At the G0W0+BSE level, SiH2Br2 (C2/c) shows a lowest direct exciton binding energy of 1.589 eV, an EX (lowest bright state) of 6.331 eV and a refractive index n at 589 nm with electron-hole interaction of 1.775.
According to HSE06 hybrid DFT, Lu2Cu2SrPbSe6 (Amm2) has a calculated bandgap of 2.17 eV.
According to revTPSS, TiCo4Ir (F-43m) (remark: doubtful) has a total magnetic moment per atom of 1.04 Bohr magnetons per atom.
At the HSE06 hybrid DFT level, Pb7Se3Te4 (R-3m) (ε = +1.6% along [0001], all other strain components zero) shows a calculated bandgap of 0.97 eV.
According to HSE06+BSE, CS2 (Cmce) (pressure: 1 GPa) has a lowest direct exciton binding energy of 2.143 eV.
At the MACE-MPA-0 (machine-learned potential) level, In2AlSb3 (I4/mmm) (-1.5% uniaxial strain along [110]) shows an atomic volume of 26.8 Å3/atom.
According to r2SCAN meta-GGA, Fe2AlB2 (Cmmm) (+5.4% [100]/[001] shear strain) has a density of states within about 0.2 eV of the Fermi energy of 0.142 states/eV per atom, an electron spin polarization in an energy window around EF of 64.08 % and a largest atomic spin magnetic moment of 1.602 μ_B. Experiment gives unstrained Fe2AlB2 (Cmmm) an ordered moment of 1.3 μB (for Fe, 8 K, neutron powder diffraction).
At the r2SCAN meta-GGA level, Ti2Ag3 (Cmcm) shows a density of states within about 0.2 eV of the Fermi energy of 0.516 states/eV per atom, an electron spin polarization in an energy window around EF of -3.05 %, a largest atomic spin magnetic moment of 0.910 μ_B and a ΔE (vs. I4/mmm phase) of -55.74 meV/atom.
According to DFT (PBEsol), Li4Sr4As3P (Pm) (pressure: 3 GPa) has a calculated bandgap of 0.88 eV.
According to rev-vdW-DF2, AsAt3 (R-3) has a formation energy from the elements of -0.31 eV atom⁻¹.
At the PET-MAD-S 1.6 (machine-learned potential) level, TaC (Cmcm) shows a formation energy from the elements of -0.34 eV atom⁻¹. Experiment gives TaC (NaCl type, Fm-3m) a formation enthalpy of -34.2 kcal/mol, or -0.742 eV/atom (298 K).
At the LAK level, Pt2NiAl3 (P-4m2) shows a density of states within about 0.2 eV of the Fermi energy of 0.477 states/eV per atom.
According to MACE-MPA-0 (machine-learned potential), FeCo2Ni2 (R3m) has a single-crystal elastic constant C44 of 74.00 GPa, a νH of 0.300, an aggregate compressional wave velocity VP of 5.861 km s⁻¹, a transverse elastic wave velocity in the polycrystal of 3.134 km s⁻¹ and a Debye temperature derived from elastic moduli of 466.3 K.
According to PET-OMAD-S (machine-learned potential), K4TlInCl6 (C2/m) (biaxially strained by +1% in the (010) plane) has an atomic volume of 31.1 Å3/atom.
According to r2SCAN meta-GGA, Cs2NbBr4I2 (I4/mmm) (on the lattice of Rb2NbBr4I2) has an average nearest-neighbor distance of 2.904 angstrom and a ⟨d⟩ from the Cs site to its 12 NNs of 3.875 angstrom.
At the PET-MAD-S 1.6 (machine-learned potential) level, AgGa6Sn (P4/mmm) shows a formation energy from the elements of 0.15 eV atom⁻¹.
At the r2SCAN meta-GGA level, V4PbSiN2 (P2/m) shows a bulk modulus K of 143 GPa.
At the r2SCAN meta-GGA level, MgZrPt (P-62m) (remark: without LO-TO splitting) shows an ω_max(Γ) of 342 cm-1.
According to AM05, GaTaO4 (P1) has a calculated bandgap of 2.90 eV. As measured, GaTaO4 (P2/c) has a band gap of 4.61 eV (powder, diffuse reflectance).
According to DFT-LDA, CaAl2Te4 (P-42m) (remark: doubtful) has a harmonic average of the effective mass of holes over crystal directions of 0.794 m_e.
According to M06-SX, Ag3NO3Se (R3c) has a calculated minimum direct energy gap of 2.360 eV.
According to r²SCAN-L, Mg2NiAg (Fm-3m) has an atomic volume of 15.9 Å3/atom.
According to evGW@r²SCAN, In2Ga2B4AsP7 (P1) (P1 chemical order, 17% hetero-pairs) (remark: doubtful: a label or description may not fit the structure that was computed) has a calculated bandgap of 1.03 eV.
At the MACE-MPA-0 (machine-learned potential) level, ordered ZnS0.75Se0.25 (P-4m2) shows an atomic volume of 21.0 Å3/atom.